V4MoSe9S (R3m); r²SCAN+rVV10; mean atomic volume 20 Å³/atom
Cl8NaSc3 (R-3m, no. 166); r²SCAN+rVV10; mean atomic volume 24 Å³/atom
BiPd9Sc2 (P4/mmm, no. 123); r2SCAN; mean atomic volume 16 Å³/atom
Mo2PSi (Imm2, no. 44); r2SCAN; mean atomic volume 15 Å³/atom
EuH2SiO4 (I-42d); r2SCAN; mean atomic volume 11 Å³/atom
NaLi2MnH6 (R3); r2SCAN; mean atomic volume 9 Å³/atom
Mg2Si (P4/nmm); r2SCAN; mean atomic volume 20 Å³/atom; vs lab value: Mg2Si (Fm-3m): volume = 21.34 Å³/atom (diffraction)
Ca3Sc2ZrAs6 (C2/m); r2SCAN; mean atomic volume 23 Å³/atom
Ge3PTe4Y8 (R-3m, no. 166); r²SCAN+rVV10; mean atomic volume 27 Å³/atom
BBrO3Zn2 (R-3c, no. 167); r2SCAN; mean atomic volume 19 Å³/atom
Au6Ga2Sb (C2/m, no. 12); r2SCAN; mean atomic volume 19 Å³/atom
AlCdGaS4 (I-4, no. 82); r2SCAN; mean atomic volume 23 Å³/atom